PBEsol predicts that orthorhombic CHf$_4$N$_3$ (Cmmm, No. 65) (uniaxial strain ε = +1.5% along [100]) has an average volume per atom of 11.6 Å^3/atom. PET-OMat-S+D3(BJ) (machine-learned potential) predicts that hexagonal AlInO$_3$ (P6$_3$/mmc, No. 194) (at a pressure of 3 GPa) has an average volume per atom of 10.9 Å^3/atom. PET-OMAD-S (machine-learned potential) gives rhombohedral Ga$_2$InN$_3$ (R3, No. 146) an average volume per atom of 12.7 Å^3/atom. PET-OMAD-S (machine-learned potential) predicts that trigonal Al$_3$As$_2$P (P3m1, No. 156) ((0001) in-plane biaxial strain of -1.2%) has an average volume per atom of 21.7 Å^3/atom. PET-OMat-S (machine-learned potential) predicts that trigonal Lu$_2$O$_3$ (P-3m1, No. 164) has an average volume per atom of 12.7 Å^3/atom. Experimentally, Lu2O3 (I213) has a volume of 13.94 Å³/atom (diffraction). PET-OMat-S (machine-learned potential) predicts that hexagonal Ge$_3$Hf$_5$ (P6$_3$/mcm, No. 193) ((10-10) in-plane biaxial strain of -0.5%) has an average volume per atom of 19.1 Å^3/atom. LAK gives wurtzite ZnS (P63mc) an average volume per atom of 20.4 Å^3/atom. In experiments on it, the volume is 19.81 Å³/atom (diffraction). SevenNet-l3i5 (machine-learned potential) gives monoclinic NbO$_8$TaY$_2$ (C2, No. 5) ((001) in-plane biaxial strain of -1%) an average volume per atom of 12.6 Å^3/atom. PET-MAD-S 1.6 (machine-learned potential) predicts that monoclinic HfSi$_4$Ti$_2$W (Pm, No. 6) (uniaxial strain ε = -0.8% along [100]) has an average volume per atom of 14.9 Å^3/atom. PBE gives monoclinic AlGaInP$_3$ (Cm, No. 8) ((100) in-plane biaxial strain of -0.75%) an average volume per atom of 22.3 Å^3/atom. rigid-ion Morse (force field) gives rutile O$_2$Sn ((001) in-plane biaxial strain of +1.2%) an average volume per atom of 12.2 Å^3/atom. Experimentally, unstrained O2Sn (P42/mnm) has a volume of 11.91 Å³/atom (diffraction). LDA gives tetragonal AsIn$_2$P (P-4m2, No. 115) ((110) in-plane biaxial strain of +1.6%) an average volume per atom of 26.5 Å^3/atom.